Task: estimate the AM05 result for a neutral Ge interstitial in PbSi2Ge3 (P3m1) (24-atom cell, from the pure elements) (remark: doubtful: it includes the strain energy of another functional's geometry).
Answer: formation energy 0.82 eV

Task: estimate the LDA result for Ba$_{4}$S$_{3}$O (Pm$\bar{3}$m).
Answer: hole mass (harmonic mean over directions) 1.121 m_e

Q: What does RPBE give for Cu3Pt (Pm-3m) (remark: doubtful)?
A: The density of states within about 0.4 eV of the Fermi level is 0.424 states/eV per atom.

Task: estimate the PBEsol result for the (100) surface of PtPb4 (P4/nbm) (6.7 Å film).
Answer: work function 3.64 eV

Task: estimate the MACE-MPA-0 (machine-learned potential) result for CoNiSi(1 1 0) surface (F$\bar{4}$3m) (film 3.8 angstroms in thickness).
Answer: surface energy 1.42 J/m2

Task: estimate the PBE result for Co$_{2}$PdNi(1 1 0) surface (Pmmm) (film 4.2 angstroms in thickness).
Answer: density of states within about 0.2 eV of the Fermi level 1.214 states/eV per atom, spin polarisation near the Fermi level -73.09 % and largest spin moment on one atom 1.865 μB

Task: estimate the r2SCAN result for TaWMo(0 1 0) surface (Amm2) (film 9.0 angstroms in thickness).
Answer: work function 4.66 eV

Task: estimate the rev-vdW-DF2 result for a (1 0 0)-oriented surface of ThSb$_{2}$ (thorium diantimonide) (P4/nmm) (film 10.9 angstroms in thickness).
Answer: calculated band gap 0.00 eV

Task: estimate the r2SCAN result for Ba incorporated on the La sublattice (Ba$_\text{La}$) in KLaO$_{2}$ (R$\bar{3}$m) (substitution level 1/7).
Answer: net spin moment of the cell 1 μB and largest spin moment on one atom 0.115 μB

Task: estimate the LDA result for a 2D sheet of Bi$_{4}$Sb$_{2}$Te$_{9}$ (C2/m) (1-layer slab).
Answer: ionization potential 5.38 eV

Task: estimate the PET-OMAD-S (machine-learned potential) result for a neutral In-on-Y antisite in YInN2 (P4/mmm) (32-atom cell, from the pure elements).
Answer: formation energy 3.77 eV

Q: What does MACE-MPA-0+D3(BJ) (machine-learned potential) give for Ba$_{3}$SrTa$_{2}$O$_{9}$ (P$\bar{3}$m1)?
A: The volume is 15.7 Å³/atom.
Experimentally, Ba3SrTa2O9 (P63/mmc) has a volume of 16.34 Å³/atom (diffraction).